DFT results

- Rb2PbZnO4 (I-4): r²SCAN shifted to the HSE06 gap refractive index at 589 nm (across c) 2.12, refractive index at 589 nm (along c) 2.17
- HgCd3Br8 (R-3m): r²SCAN+rVV10 shifted to the HSE06 gap refractive index at 589 nm (across c) 2.12, refractive index at 589 nm (along c) 2.09
- YAgS2 (Pnma): r²SCAN shifted to the HSE06 gap refractive index at 589 nm (along a) 2.57, refractive index at 589 nm (along b) 2.58, refractive index at 589 nm (along c) 2.67
- Gd2H4Se (R-3m): r²SCAN shifted to the HSE06 gap refractive index at 589 nm (across c) 2.91, refractive index at 589 nm (along c) 2.74
- F3Sb (P212121): r²SCAN shifted to the HSE06 gap refractive index at 589 nm (along a) 1.65, refractive index at 589 nm (along b) 1.71, refractive index at 589 nm (along c) 1.71; vs measured: F3Sb (Ama2): refractive index = 1.615 (powder, at 589 nm, middle principal value, grain immersion in white light), refractive index = 1.62 (at 589 nm, middle principal value)
- Mg3N4Pu (P2/c): r²SCAN shifted to the HSE06 gap refractive index at 589 nm (along a) 2.60, refractive index at 589 nm (along b) 3.29, refractive index at 589 nm (perpendicular to the ab plane) 3.56
- AlMg2NaS4 (I-42m): r²SCAN shifted to the HSE06 gap refractive index at 589 nm (across c) 2.02, refractive index at 589 nm (along c) 2.03
- K2Pu2S6U (C2/m): r²SCAN+rVV10 shifted to the HSE06 gap refractive index at 589 nm (perpendicular to the ab plane) 2.01, refractive index at 589 nm (along b) 2.45, refractive index at 589 nm (along a) 2.53
- O5TaU (P2221): r²SCAN+U shifted to the HSE06 gap refractive index at 589 nm (along a) 2.27, refractive index at 589 nm (along b) 2.12, refractive index at 589 nm (along c) 2.15
- FeLi4O6Si (C2): r²SCAN+U shifted to the HSE06 gap refractive index at 589 nm (nearly perpendicular to the ab plane) 2.00, refractive index at 589 nm (at 3° from a) 2.20, refractive index at 589 nm (along b) 2.20
- GeLaS3 (P21/c): r²SCAN shifted to the HSE06 gap refractive index at 589 nm (at 22° from c) 2.62, refractive index at 589 nm (along b) 2.64, refractive index at 589 nm (at 57° from a) 2.65
- Ba4GaIr2O10 (Cmc21): r²SCAN shifted to the HSE06 gap refractive index at 589 nm (along a) 1.56, refractive index at 589 nm (along b) 2.22, refractive index at 589 nm (along c) 1.98
- Pb2S6TaTl3 (C2/m): r²SCAN+rVV10 shifted to the HSE06 gap refractive index at 589 nm (along c) 4.27, refractive index at 589 nm (along b) 4.59, refractive index at 589 nm (perpendicular to the bc plane) 4.72
- Nb2O8Rb3Sc (P-3m1): r²SCAN shifted to the HSE06 gap refractive index at 589 nm (across c) 1.82, refractive index at 589 nm (along c) 1.88
- AcB4Ga3O12 (R32): r²SCAN shifted to the HSE06 gap refractive index at 589 nm (across c) 1.82, refractive index at 589 nm (along c) 1.76
- AlCs2NaP2 (Ibam): r²SCAN+rVV10 shifted to the HSE06 gap refractive index at 589 nm (along a) 2.64, refractive index at 589 nm (along b) 2.62, refractive index at 589 nm (along c) 2.77